Calculated properties

Formula	Space group	observed	Theory	Result
C15 HfNi2	Fd-3m	volume 13.72 Å³/atom (diffraction)	PET-OMat-S (machine-learned potential)	average volume per atom 13.7 Å^3/atom
ordered Ta0.25Nb0.75P	Pmm2	-	WC	computed band-gap energy 0.00 eV
TiGe2	P6/mmm	TiGe2 (Fddd): volume 15.97 Å³/atom (diffraction)	PBEsol	average volume per atom 16.0 Å^3/atom
MgGeN2	P2_1/c	MgGeN2 (Pna21): band gap 4.28 eV (film, optical transmittance)	revTPSS	computed band-gap energy 2.48 eV